Calculated properties

| crystal | space group | case | lab value | functional | remark | result |
|---|---|---|---|---|---|---|
| In2V2O3S3 | C2 | - | - | DFT (PBE) | - | energy of formation -1.21 eV/atom |
| SnGe₂SeTe₂ | P3m1 | As atom occupying a Se lattice site (As_Se), 1-in-4 replacement | - | LAK | - | computed widest gap near the Fermi level 0.290 eV; computed gap between filled and empty levels 0.000 eV |
| PtPdSi | C2/m | In substituting for Pd, 1 in 8 | - | PET-OMAD-S (machine-learned potential) | doubtful | substitution energy 2.35 eV |
| K₃Cl₂Br | Immm | (001)-oriented surface, t_film = 13.8 Å | - | DFT (PBE) | - | surface energy 0.27 J/m2 |
| ordered HgSe₀.₄Te₀.₆ | R3m | (112̄0)-oriented surface, t_film = 4.6 Å | - | DFT (PBE) | - | electron affinity 4.01 eV |
| ZnHgCdMgTe₄ | I4̄ | neutral Cd on the Mg site (Cd_Mg), relative to the pure elements, supercell of 32 atoms | - | DFT-LDA | - | defect formation energy 0.94 eV |
| MgZnSSe | P3m1 | - | - | PBE+D3(BJ) | - | computed widest gap near the Fermi level 2.047 eV; computed gap between filled and empty levels 2.047 eV |
| CoF2 | P42/mnm | neutral Co vacancy, 24-atom cell | - | DFT (PBEsol) | - | computed gap between filled and empty levels 0.000 eV |
| Ge₂C₃ | R3m | sheet, thickness of 2 layers | - | rev-vdW-DF2 | - | mean distance to the nearest neighbour 1.806 Å; height between the outermost atoms 27.69 Å; mean spacing of the layers 15.56 Å |
| InAg | P6̄m2 | (112̄0)-oriented surface, t_film = 9.5 Å | - | DFT (PBE) | doubtful: it includes the strain energy of another functional's geometry | surface energy 0.37 J/m2 |
| CdKSb | P4/nmm | (100)-oriented surface, t_film = 7.2 Å | - | RPBE | - | surface energy 0.32 J/m2 |
| Ti2NO | R-3m | (11-20) surface, 9.0 Å film | - | DFT (PBEsol) | - | mean distance to the nearest neighbour 2.022 Å; distance between the film's outermost nuclei 7.577 Å; shortest distance between two atoms 1.984 Å |
| GeS | - | neutral S vacancy (V_S) in a sheet, supercell of 32 atoms | - | DFT (PBEsol) | doubtful | ionization energy 4.84 eV |
| Ba₃N | P6₃/mcm | - | - | PBE+D4 | - | density of states within about 0.4 eV of the Fermi level 0.875 states/eV per atom |
| PbSnSi₃Ge₅ | Cm | - | - | PET-OMAD-S (machine-learned potential) | - | transverse speed of sound in a polycrystal 2.407 km/s; elastic Debye temperature 275.8 K |
| corundum-type In₂O₃ | R3̄c | (0001)-oriented surface, t_film = 4.9 Å | - | LAK | doubtful: it includes the strain energy of another functional's geometry | surface energy 1.45 J/m2 |
| m-ZrO₂ | - | (100)-oriented surface, t_film = 15.2 Å | - | DFT (PBE) | - | ionization energy 7.24 eV |
| MgZnO2 | R3m | (11-20) surface, 4.9 Å film | - | rigid-ion Morse (force field) | - | surface energy 1.29 J/m2 |
| monoclinic WP₂ | - | (110)-oriented surface, t_film = 8.7 Å | - | DFT (PBEsol) | - | surface energy 1.60 J/m2 |
| α-GaCuO₂ | - | (112̄0)-oriented surface, t_film = 5.9 Å | - | r²SCAN+D4 | - | surface energy 1.33 J/m2 |
| WC-type TaC | - | O atom occupying a C lattice site (O_C), 1-in-18 replacement | - | DFT (PBE) | - | density of states within about 0.4 eV of the Fermi level 0.689 states/eV per atom |
| In₂AlSc₃N₆ | Cm | - | - | HSE06 hybrid DFT | - | computed band gap 2.52 eV |
| SnHfPb₂O₆ | P4mm | - | - | DFT (PBEsol) | - | volume 13.9 Å³/atom |
| Ge₃SSeTe | P3m1 | sheet, 1-layer slab | - | r²SCAN+rVV10 | doubtful | ionization energy 5.73 eV |
| ordered Si₀.₅Ge₀.₅ | Pmma | (100)-oriented surface, H-terminated 11.9 Å slab | - | revPBE | - | ionization energy 4.46 eV |
| GdFeO3-type ZrBaS₃ | - | (001)-oriented surface, t_film = 13.9 Å | bulk ZrBaS3 (Pnma): band gap 1.78 eV (powder, diffuse reflectance) | HSE06@PBE | - | computed smallest direct gap 2.093 eV |
| PbCdNa₂ | F4̄3m | - | a = 7.39 Å (diffraction) | DFT (PBE) | - | lattice constant a 7.506 Å; density 5.742 g/cm³; mean distance to the nearest neighbour 3.250 Å; shortest distance between two atoms 3.250 Å |
| Pb₃MgO₄ | I4mm | sheet, thickness of 2 layers | - | HSE06@PBE | - | computed smallest direct gap 3.603 eV |
| rock-salt ZrN | - | (001)-oriented surface, t_film = 11.5 Å | - | DFT (PBE) | - | mean distance to the nearest neighbour 2.252 Å; distance between the film's outermost nuclei 9.311 Å; shortest distance between two atoms 2.181 Å |
| MnP-type PdSi | Pnma | neutral native Pd interstitial (Pdᵢ), 32-atom supercell, Si-rich conditions | - | PET-OMat-S (machine-learned potential) | - | defect formation energy 2.02 eV |
| zinc-blende CdTe | F-43m | neutral Te vacancy, 32-atom cell, Cd-rich | - | r²SCAN+D3(BJ) | doubtful: it includes the strain energy of another functional's geometry | defect formation energy 2.13 eV |
| ordered Sn₀.₁₂₅Si₀.₈₇₅C | Pm | neutral H interstitial (Hᵢ), supercell of 32 atoms | - | SCAN | - | computed widest gap near the Fermi level 2.077 eV; computed gap between filled and empty levels 0.000 eV |